DFT-PBE predicts that NbP [P6_3/mmc] has a crystal density of 6.450 g/cm^3, a ⟨dNN⟩ of 2.545 Å, a unit-cell parameter a of 3.311 Å, a c of 6.720 Å and a minimum distance from Nb to any other atom of 2.545 Å. In the lab, NbP (tetragonal, I41md) shows a density of 6.5 g/cm³ (298 K). MACE-MPA-0 (machine-learned potential) predicts that SnTiBa2O6 [Fm-3m] has a GH of 92.74 GPa, a Hill Young's modulus EH of 229.0 GPa, a single-crystal elastic constant C11 of 255.3 GPa, a single-crystal elastic constant C12 of 88.10 GPa, a single-crystal elastic constant C44 of 99.39 GPa and a νH of 0.235. DFT-HSE06 predicts that wurtzite AlSb [P63mc] has a computed electronic band gap of 1.5 eV. In experiments on AlSb (F-43m), the band gap is 1.6 eV. EAM (force field) predicts that Fe5Pt3Ni4 [Pm] has a lowest Γ-point phonon frequency excluding acoustic modes (imaginary reported as negative) of 43.82 cm^-1. MACE-MPA-0 (machine-learned potential) predicts that NbHf2TiSi8 [Pmm2] has a volume per atom of 15 Å3/atom. PET-OMat-S (machine-learned potential) gives InScN2 [Cmmm] a volume per atom of 12 Å3/atom. DFT-r2SCAN gives ZrHfO4 [Pc] a unit-cell parameter a of 5.043 Å, a unit-cell parameter b of 5.253 Å, a c of 5.068 Å, a crystal density of 8.254 g/cm^3, a ⟨dNN⟩ of 2.061 Å and a β (conventional cell) of 90.43 degrees. DFT-PBE predicts that Sn2PbBaO6 [P4/mmm] (-0.8% biaxial strain in the (001) plane) has a total energy per atom referenced to zero strain of 1.847 meV atom⁻¹ and a mean biaxial stress (tension positive) of -2.348 GPa. DFT-PBEsol predicts that Ni3Cd3Te4 [Pm] (-2.4% biaxial strain in the (010) plane, other dimensions held) has a ⟨dNN⟩ of 2.556 Å, a minimum distance from Cd to its nearest neighbors of 2.530 Å and a longest Cd–neighbour distance in the first coordination sphere of 3.452 Å. HSE06@PBE predicts that Li4RbCsI6 [C2/m] has a computed minimum direct band gap of 4.462 eV. DFT-PBEsol gives SiC [Amm2] (+1% biaxial strain in the (001) plane) (remark: without LO-TO splitting) a highest optical phonon frequency at Γ of 874 cm^-1. Experimentally, unstrained SiC (3-layer polytype, F-43m) has a highest zone-centre phonon of 795 cm⁻¹ (Raman). GFN1-xTB (tight binding) gives SnSi7 [P-4m2] a GH of 38.62 GPa, a Hill Young's modulus EH of 100.0 GPa, a single-crystal elastic constant C11 of 140.1 GPa, a single-crystal elastic constant C12 of 39.79 GPa, a single-crystal elastic constant C13 of 62.47 GPa and a single-crystal elastic constant C33 of 122.3 GPa. RPBE predicts that Bi3Tl2LiSe6 [C2/m] has an electron effective mass of 0.18 mₑ. revPBE gives rock-salt SnTe [Fm-3m] (+2% biaxial strain in the (110) plane) a volume per atom of 35 Å3/atom. In the lab, unstrained SnTe (Fm-3m) shows a volume of 31.45 Å³/atom (diffraction). MACE-MPA-0 (machine-learned potential) gives AgCaAs [P6_3/mmc] a GH of 25.99 GPa, a Hill Young's modulus EH of 66.68 GPa, a single-crystal elastic constant C11 of 113.0 GPa, a single-crystal elastic constant C12 of 55.63 GPa, a single-crystal elastic constant C13 of 29.93 GPa and a single-crystal elastic constant C33 of 52.30 GPa. GFN1-xTB (tight binding) predicts that ReMo2WS8 [Pmm2] (+3% uniaxial strain along [100]) (remark: doubtful: it relaxed to a cell whose proportions differ from the given one's by over 8%) has a computed electronic band gap of 0.0 eV.